Computed values

EuCuOSe [P4/nmm], (100) surface, 5.9 Å film by BEEF-vdW -> calculated band-gap energy 0.0 eV
cesium actinium sulfide CsAcS$_{2}$ [R3m], (11$\bar{2}$0) slab, 8.8 Å film by HSE06 -> calculated band-gap energy 3.2 eV
lithium gold bromide LiAuBr$_{2}$ [R$\bar{3}$m] by PBEsol+D3 (remark: doubtful: it relaxed to a cell whose proportions differ from the given one's by over 8%) -> calculated band-gap energy 2.0 eV
Ag$_{2}$GeS$_{2}$Te(010) [Imm2], 11.9 Å film by r²SCAN+D3(BJ) -> calculated band-gap energy 0.5 eV
intermetallic FeCo$_{2}$(110) [C2/m], 13.6 Å film by PBEsol -> calculated band-gap energy 0.0 eV
intermetallic Mg$_{3}$Sc$_{3}$Pd$_{2}$Au(10$\bar{1}$0) [P$\bar{6}$2m], 18.7 Å film by HSE06 -> calculated band-gap energy 0.0 eV
ordered Ba$_{0.5}$Ca$_{0.5}$As [P$\bar{6}$m2] by evGW@r²SCAN -> calculated band-gap energy 0.9 eV
strontium titanium oxide SrTiO$_{3}$ [R$\bar{3}$], (11$\bar{2}$0) slab, 8.0 Å film by HISS -> calculated band-gap energy 6.0 eV [expt.: bulk SrTiO3 (cubic perovskite, Pm-3m): band gap = 3.3 eV (indirect, approximate)]
intermetallic TiTaIr$_{2}$(110) [P4/mmm], 4.1 Å film by r2SCAN -> calculated band-gap energy 0.0 eV
InAsF6 [R-3], (11-20) surface, 11.4 Å film by HSE06 -> calculated band-gap energy 5.4 eV
potassium copper telluride KCuTe [P6$_{3}$/mmc] by PBEsol -> calculated band-gap energy 0.7 eV
francium zinc iodide FrZnI$_{3}$ [Cmc2$_{1}$], (010) slab, 22.1 Å film by PBEsol -> calculated band-gap energy 2.9 eV
CoNiAl2 [P4/mmm] by HSE06 -> calculated band-gap energy 0.0 eV
Au(11$\bar{2}$0), 10.3 Å film by HSE06 -> calculated band-gap energy 0.0 eV [expt.: bulk Au (Fm-3m): band gap = 0 eV (a metal, no gap)]
intermetallic YZrCu$_{2}$Ga$_{2}$(11$\bar{2}$0) [P$\bar{6}$m2], 8.5 Å film by vdW-DF2 -> calculated band-gap energy 0.0 eV
BaMnP$_{2}$Se$_{8}$(10$\bar{1}$0) [P$\bar{3}$], 10.5 Å film by HSE06 -> calculated band-gap energy 0.6 eV
yttrium indium selenide YInSe$_{3}$ [R3c] by r2SCAN -> calculated band-gap energy 1.6 eV
potassium mercury thallium telluride KHgTlTe [F$\bar{4}$3m], (110) slab, 8.5 Å film by HSE06 (remark: doubtful: the cells may differ in a second way, such as a distortion that only some of them made, so their differences needn't come from the stated change) -> calculated band-gap energy 1.4 eV
Ag2ClBr [I-42d], (110) surface, 10.6 Å film by PBEsol -> calculated band-gap energy 1.3 eV
Tl2Cu2GeTe4 [Fmm2], (110) surface, 4.1 Å film by HISS -> calculated band-gap energy 1.3 eV
cesium gallium bromide CsGaBr$_{4}$ [Pnma], (001) slab, 10.0 Å film by r2SCAN -> calculated band-gap energy 4.2 eV
intermetallic Ca$_{3}$Pd$_{2}$Au(110) [P4/mmm], 4.9 Å film by HSE12 -> calculated band-gap energy 0.0 eV
ordered Na$_{0.25}$Li$_{0.75}$N$_{3}$ [C2/m] by HSE06 -> calculated band-gap energy 5.1 eV
silver arsenide Ag$_{8}$As [I4/mmm], (100) slab, 8.7 Å film by LDA -> calculated band-gap energy 0.0 eV
intermetallic Cu$_{8}$GaAl$_{2}$(100) [P$\bar{1}$], 3.5 Å film by HSE06 -> calculated band-gap energy 0.0 eV
indium telluride In$_{2}$Te$_{3}$ [P1] by OFR2 -> calculated band-gap energy 0.2 eV [expt.: In2Te3 (F-43m): band gap = 1.2 eV]
12H-CdI2 [P-3m1], sheet, 1 layer by HSE06+D3 -> calculated band-gap energy 3.5 eV [expt.: bulk CdI2 (phase not stated): band gap = 3.1 eV (bulk)]
Cs$_{2}$MoOCl$_{5}$(100) [I4mm], 3.6 Å film by PBEsol+DMFT -> calculated band-gap energy 0.7 eV
CdClI [P2$_{1}$/m], 2D form, 3 layers by HSE06+D3 -> calculated band-gap energy 3.6 eV
K2MgZrSe3S [Pm] by PBEsol0 -> calculated band-gap energy 2.4 eV
indium bismuth telluride InBiTe$_{2}$ [R3m], (11$\bar{2}$0) slab, 13.1 Å film by HSE06 -> calculated band-gap energy 1.1 eV
intermetallic Ni$_{6}$AlCu [C2/m] by r2SCAN -> calculated band-gap energy 0.0 eV